Calculated properties

- Mn2SiO4 (manganese orthosilicate) (R-3): DFT-r2SCAN net magnetic moment 0.00 μB per atom
- Ti2NbTc (Fm-3m): DFT-r2SCAN computed band gap 0.00 eV
- BaGd2PdO5 (P4/mbm): DFT-r2SCAN density 8.25 g/cm³, energy above competing phases -19 meV/atom, cohesive energy 6.05 eV/atom
- Fe4SiCl12F4 (F-43m): r2SCAN+U+rVV10 formation energy -1.51 eV per atom
- Ba3Mn2As2Te2 (Pnma): r2SCAN+rVV10 bulk modulus 35 GPa
- PdAg2 (P-3m1): DFT-r2SCAN net magnetic moment 0.00 μB per atom
- zinc-blende GaAs (F-43m): DFT-HSE06 computed band gap 1.28 eV [experimental value: band gap 1.42 eV (zincblende, 300 K, spectroscopic ellipsometry)]
- Mg3SeS2 (Cc): DFT-r2SCAN net magnetic moment 0.00 μB per atom
- Y2Rh3AuHg2 (Pmmm), (010) slab: r2SCAN+rVV10 surface energy 1.65 J/m²
- Fe4CoBe20Al5 (I-4): DFT-r2SCAN net magnetic moment 0.00 μB per atom
- NbInSn (Fddd): DFT-r2SCAN density 7.80 g/cm³, energy above competing phases 65 meV/atom, cohesive energy 4.10 eV/atom, states at Fermi level 0.46 per eV per atom
- FeHf2ZrN5 (Cmcm): DFT-r2SCAN density 9.30 g/cm³, energy above competing phases 80 meV/atom, cohesive energy 6.62 eV/atom, states at Fermi level 0.17 per eV per atom
- Sc3HfH8 (Pm-3m): DFT-r2SCAN density 5.01 g/cm³, energy above competing phases 0 meV/atom, cohesive energy 3.81 eV/atom, states at Fermi level 0.20 per eV per atom
- CrPdAl3 (P3m1), double counting: fixed, kelvin: 600: PBEsol+DMFT at 600 K with a fixed double counting magnetic ions' share of the states at the poorer edge of the gap by DMFT, taken as 0 if there is no gap or a wide band sets it 0.00 %
- CrMnAsF (Pmmn): r2SCAN+rVV10 density 5.56 g/cm³, states at Fermi level 0.07 per eV per atom
- Ru7Si8 (Pm-3m): DFT-r2SCAN density 7.97 g/cm³, energy above competing phases 128 meV/atom, cohesive energy 5.94 eV/atom, states at Fermi level 0.40 per eV per atom
- V2SiO4 (Pnma), (010) slab: r2SCAN+U ionization potential 3.09 eV
- Cu3FeGaRh3O9 (P3m1): r2SCAN+U formation energy -1.17 eV per atom
- YPtSn (Pnma): DFT-r2SCAN formation energy -1.17 eV per atom
- Tl2PbIn2Te3 (I4cm): r2SCAN+rVV10 bulk modulus 32 GPa
- MgWN2 (R3m): a learned potential, quasi-harmonic to first order, on a structure that the potential relaxed and DFT didn't mean linear thermal expansion at 300 K by a learned potential 5.1 10⁻⁶/K, mean linear thermal expansion from 300 to 1000 K by a learned potential 6.6 10⁻⁶/K, mean Grüneisen parameter at 300 K by a learned potential 1.41, thermal pressure coefficient at 300 K by a learned potential 4.08 MPa/K, thermal expansion along a at 300 K by a learned potential 5.0 10⁻⁶/K, thermal expansion along b at 300 K by a learned potential 5.0 10⁻⁶/K
- SrLa3Y3HfO12 (P1): DFT-r2SCAN bulk modulus 146 GPa
- CrTc2O2F7 (C2): r2SCAN+U volume 12.5 Å³ per atom
- CaTiO3 (calcium titanate) (R3c): DFT-r2SCAN shear modulus 79 GPa, Young's modulus 201 GPa [experimental value: CaTiO3 (perovskite, Pnma): shear modulus 104 GPa (isotropic aggregate value)]